First-principles data

Crystal	Symmetry	Case	Functional	Remark	Result	lab value
CoC₄N₂H₄Cl₂	Cmmm, orthorhombic	freestanding sheet, thickness of 2 layers	r2SCAN meta-GGA	-	E_vac − E_CBM 4.39 eV	-
MnPd₂Pt₂Zn₃	Pmmm, orthorhombic	-	HISS	-	volume per atom 14.4 Å3/atom	-
Ca₄O₃F₂	C2/m, monoclinic	Cl-on-O substitution (Cl_O) (6-fold site), 1 out of 9	MACE-MPA-0 (machine-learned potential)	-	ΔE_sub 2.31 eV	-
Sc₃Co₂Pd (110) surface	P4/mmm, tetragonal	slab thickness = 4.4 Å	PBEsol+SOC	-	near-Fermi-level density of states (DOS, window half-width ≈ 0.2 eV) 0.959 states/eV per atom; largest local spin magnetic moment μ_spin 0.001 Bohr magnetons	-
PdZn₇	Fm-3m, cubic	In-on-Zn substitution (In_Zn) (next to 12 Zn), 1 out of 28	r2SCAN+SOC	doubtful: it includes the strain energy of another functional's geometry	ΔE_sub 0.87 eV	-
IrAu2Zn5	C2/m	neutral Zn vacancy (next to 4 Ir and 8 Zn), 32-atom cell	r2SCAN meta-GGA	-	near-Fermi-level density of states (DOS, window half-width ≈ 0.4 eV) 0.256 states/eV per atom	-
NiS	P4₂/mmc, tetragonal	-	PET-OMat-S (machine-learned potential)	-	volume per atom 15.8 Å3/atom	NiS (R3m): volume = 14.02 Å³/atom (diffraction)
In₂Al₄Te₅Se	Cm, monoclinic	-	HSE06+D3	-	D_calc 4.517 g/cm^3; avg. NN distance rNN 2.619 Å; cell parameter a 18.18 Å; b-axis lattice constant 4.107 Å; unit cell dimension c 10.79 Å; ∠(a, c) of the conventional cell 105.7 °	-
Cs2PbSn2Te4	C2/m	(010) surface, 6.6 Å film	HSE06 hybrid DFT	-	calculated minimum direct energy gap 1.552 eV	-
BaZn₂AlSn	I4mm, tetragonal	Ga-on-Al substitution (Ga_Al), 1 out of 5	HSE06 hybrid DFT	-	near-Fermi-level density of states (DOS, window half-width ≈ 0.4 eV) 0.284 states/eV per atom	-
In2Sb2S3Te3	R3m	-	rVV10	-	formation energy -0.34 eV atom⁻¹	-
Y8RuCu2	C2/m	-	WC	doubtful: it includes the strain energy of another functional's geometry	formation energy -0.14 eV atom⁻¹	-
W₄Ru₆NiPt	P1, triclinic	-	HSE06 hybrid DFT	-	near-Fermi-level density of states (DOS, window half-width ≈ 0.4 eV) 0.714 states/eV per atom; W₂Ru₃Ni–W₂Ru₃Pt mixing energy (Cm endmembers as reference) -0.421 meV/atom	-
layered LiRhO2	R-3m	-	DFT (PBEsol)	-	volume per atom 9.3 Å3/atom	-
NbIr	Pmma, orthorhombic	Ta-on-Nb substitution (Ta_Nb) (site 1 of 2), 1 out of 12	optB88-vdW	doubtful: it includes the strain energy of another functional's geometry	ΔE_sub -0.16 eV	-
Hf₄ZrC₂N₃ (110) surface	I4mm, tetragonal	slab thickness = 9.1 Å	HISS	-	near-Fermi-level density of states (DOS, window half-width ≈ 0.2 eV) 0.155 states/eV per atom	-
UBi2O6	P-3m1	(10-11) surface, 9.5 Å film	HSE06 hybrid DFT	-	calculated band gap Eg 3.06 eV	-
PdAu₂Cu₂Zn₂ (001) surface	C2/m, monoclinic	slab thickness = 6.3 Å	r2SCAN meta-GGA	-	specific surface energy 1.39 J/m²	-
Ag₄Au₄Al	Cm, monoclinic	-	PET-OMAD-S (machine-learned potential)	-	Hill shear modulus 31.29 GPa; Hill-averaged Young's modulus 86.99 GPa; maximum zone-centre phonon frequency ω_max of the modelled cell 195.0 cm⁻¹; Ag₈Al–Au₈Al mixing energy (I4/mmm endmembers as reference) -39.89 meV/atom; Voigt-Reuss-Hill Poisson ratio ν_VRH 0.390; vL (polycrystal) 3.535 km/s	-
Ru₆TaMo₅Ni₄	Fmm2, orthorhombic	-	r2SCAN meta-GGA	-	calculated band gap Eg 0.00 eV	-
WMoSSe₃	P2₁/m, monoclinic	neutral antisite W on the Mo sublattice (W_Mo), supercell size: 24 atoms	r2SCAN meta-GGA	-	calculated largest spacing between adjacent energy levels near the Fermi level 1.010 eV; calculated electronic gap between occupied and empty levels 1.010 eV	-
In₈PAs₆Sb	Fmm2, orthorhombic	Al-on-In substitution (Al_In) (next to 2 As, 1 P and 1 Sb), 1 out of 16	TM	doubtful: it includes the strain energy of another functional's geometry	ΔE_sub -0.37 eV	-
B20 PdAl	-	Zn-on-Pd substitution (Zn_Pd), 1 out of 16	r2SCAN meta-GGA	doubtful	ΔE_sub 1.33 eV	-
Rb₂Sb₂Al₂O₇	P-3m1, trigonal	-	SevenNet-l3i5 (machine-learned potential)	-	volume per atom 18.9 Å3/atom	-